AlAu$_2$Ba$_6$ (space group Fmmm, no. 69), neutral interstitial gold (Au$_\text{i}$), 27-atom cell | PBEsol | DOS near E$_F$ (about ±0.4 eV): 0.841 states/eV per atom
Se$_3$SiTl$_2$ (space group P$\bar{1}$, no. 2) | HSE06 | formation enthalpy: -0.5 eV/atom
NbV$_5$ (space group P$\bar{3}$m1, no. 164) | PBEsol (remark: without LO-TO splitting) | ω$_{max}$(Γ): 273 cm⁻¹
Fe$_4$Mn$_3$ (space group R3, no. 146), ruthenium-on-iron substitution (RuFe) (site 2 of 2), 1 in 20 | PBEsol+DMFT | largest persistent d-electron local moment in the paramagnet: 3.239 μB | largest equal-time local magnetic moment of any d shell: 3.487 μB
Cd$_2$HgTe$_3$ (space group Cmc2$_1$, no. 36) | r2SCAN | Voigt–Reuss–Hill shear modulus: 13.60 GPa | Young's modulus E in the Hill approximation: 36.65 GPa | formation energy referenced to the P63mc phases of CdTe and HgTe: 3.852 meV per atom | Poisson's ratio (Hill): 0.348 | polycrystalline longitudinal elastic wave velocity v$_l$: 3.038 km s⁻¹ | polycrystalline shear wave velocity: 1.466 km s⁻¹
Cd5SSe4 (space group I-4), (100) surface, 19.1 Å film | HISS | ionization energy: 6.5 eV
α-CV$_2$, (0 0 1) surface plane, 7.5 Å film | SevenNet-l3i5 (machine-learned potential) | specific surface energy: 3.6 J/m2
CoNi2Al4 (space group R-3m), Cu substituting for Ni, 1 in 8 | HSEsol | DOS near E$_F$ (about ±0.4 eV): 0.194 states/eV per atom
Ga$_2$NP (space group Cm, no. 8) | HSE06 | calculated smallest direct gap: 0.581 eV
CoMnPd$_6$ (space group P4/mmm, no. 123), neutral palladium vacancy (VPd) (next to 4 Co and 8 Pd), 32-atom cell, from the pure elements | r2SCAN | defect formation enthalpy ΔH$_f$: 1.5 eV
TeBr4 (space group C2/c), neutral Br vacancy (2-fold site), 30-atom cell, Te-rich | rVV10 (remark: doubtful: it relaxed to a cell whose proportions differ from the given one's by over 8%) | defect formation enthalpy ΔH$_f$: 1.0 eV
Sr8Ca (space group I4/mmm) | PET-OMat-S (machine-learned potential) | Voigt–Reuss–Hill shear modulus: 5.64 GPa | Young's modulus E in the Hill approximation: 14.61 GPa | c$_{11}$: 23.35 GPa | c$_{12}$: 1.97 GPa | c$_{13}$: 10.50 GPa | c$_{33}$: 14.48 GPa
Ga (space group Cmcm, no. 63), (1 1 0) surface plane, 10.5 Å film | SCAN | E$_{vac}$ − E$_F$: 4.3 eV [observed: Ga (Cmce): work function = 4.4 eV (polycrystal)]
Al$_2$GeNi$_5$ (space group C2/m, no. 12) | r²SCAN+rVV10 | DOS near E$_F$ (about ±0.4 eV): 0.550 states/eV per atom
Pd$_3$RhSc$_4$ (space group P4/mmm, no. 123), (1 1 0) surface plane, 11.3 Å film | r2SCAN (remark: doubtful) | DOS near E$_F$ (about ±0.2 eV): 0.601 states/eV per atom
BaFe4Sb12 (space group Im-3) | PBEsol | a: 9.103 angstrom [observed: a = 9.18 Å (powder, 3 K, diffraction)]